Simulation summary

r2SCAN, of the electrons alone, at long wavelengths gives RbScSe2 (R-3m) a refraction index of 2.394 and an optical birefringence of 0.388.

r2SCAN+rVV10 predicts that ScZn10Al2 (Immm) has a density of 6.49 g cm⁻³, an energy relative to the most stable decomposition products of 22 meV atom⁻¹, an E_coh of 2.34 eV atom⁻¹ and a N(EF) of 0.22 per eV per atom.

r2SCAN, from the optical spectrum gives ThB6 (Pm-3m) a Drude plasma frequency of 6.57 eV.

r2SCAN+rVV10 predicts that Ca5As3 (P63/mcm) has a magnetic moment per atom of 0.12 μ_B/atom.

r²SCAN predicts that B1 MgO (temperature: 300, carriers: electrons, doping: 19) has a CBM deformation potential E_def of 8.1 eV, an ε∞ (AMSET input) of 3.0, a static relative permittivity supplied to AMSET of 9.8, an effective energy of the polar optical phonons of 89 meV and a longitudinal modulus used as AMSET input of 347 GPa.

r²SCAN gives HfIrSn (F-43m) a volume of 21.1 A^3/atom.

GGA-PBEsol gives Th2COCl2 (P-4m2) (temperature: 300) a largest eigenvalue of the κl tensor at 300 K (Peierls–Boltzmann equation, DFT-PBEsol) of 5.62 W m⁻¹ K⁻¹, a lowest directional lattice thermal conductivity at 300 K (PBEsol) of 1.51 W m⁻¹ K⁻¹, an anisotropy factor of κ_lat at T = 300 K (maximum/minimum, PBEsol functional) of 3.7, an orientation-averaged κph at 300 K with all elements monoisotopic, from PBEsol Boltzmann transport of 4.28 W m⁻¹ K⁻¹, a mean relative phonon linewidth at 300 K (BTE, PBEsol) of 2.4 % and a Λ50 (PBEsol phonon BTE, 300 K) of 12.5 nm.

r²SCAN gives ordered HfSiSe0.5S0.5 (P4mm) a heat of formation of -1.17 eV atom⁻¹.

r2SCAN+rVV10 gives Li2IrPt (Pmm2) a density of 12.57 g cm⁻³, an E_coh of 4.62 eV atom⁻¹ and a N(EF) of 0.32 per eV per atom.

G0W0@r2SCAN (with r2SCAN's spin-orbit coupling added) gives alpha-BeI2 (Ibam) a calculated min. direct gap (G0W0, incl. SOC) of 5.83 eV and a calculated G₀W₀+SOC gap difference Eg(direct) − Eg(fundamental) of 0.12 eV.

GGA-PBEsol predicts that Ti2NbB4 (Pmm2) has a volume of 9.7 A^3/atom.

GGA-PBEsol predicts that LaThP2 (P4/mmm) has a volume of 25.4 A^3/atom.

GGA-PBEsol gives La2Zn (I4/mmm) a heat of formation of -0.18 eV atom⁻¹.

r²SCAN predicts that Sr2ThMn2As4 (C2/m) has a magnetic moment per atom of 0.00 μ_B/atom.

RPBE predicts that LuMg2Ga2 (I4/mmm) (compare: mixture) has a bandgap computed using the RPBE functional of 0.00 eV.

r²SCAN gives Zr2Nb3Mo (R-3m) a density of 7.84 g cm⁻³, an energy relative to the most stable decomposition products of 33 meV atom⁻¹, an E_coh of 6.07 eV atom⁻¹ and a N(EF) of 1.46 per eV per atom.

r²SCAN predicts that CsTaTe3 (P63/mmc) has a magnetic moment per atom of 0.00 μ_B/atom.

r²SCAN gives AgTh3AsO5 (P4/nmm) a volume of 16.1 A^3/atom.

an independent-particle absorption spectrum (r2SCAN+rVV10, shifted to HSE06's gap) gives MoO2Br2 (Cc) a birefringence Δn at 589 nm of 1.344, a n at 589 nm of 3.05 and a calculated offset of the absorption edge above Eg of 0.17 eV.

r2SCAN+rVV10 predicts that CsScIn4Te8 (C2/m) has a magnetic moment per atom of 0.00 μ_B/atom.

Experimentally, TlInTe2 (I4/mcm) has a volume of 32.38 Å³/atom (diffraction). r²SCAN gives TlInTe2 (R-3m) a volume of 32.8 A^3/atom.

r2SCAN, of the electrons alone, at long wavelengths gives KLiBeH4 (P63) a refraction index of 1.618 and an optical birefringence of 0.004.

phonons alone in r2SCAN, at 300 K gives LiPtH (P4/mmm) a r2SCAN electron mean free path at 300 K of 31.9 nm.

r²SCAN gives BeHCl (I-4m2) a density of 1.62 g cm⁻³, an energy relative to the most stable decomposition products of 32 meV atom⁻¹ and an E_coh of 3.32 eV atom⁻¹.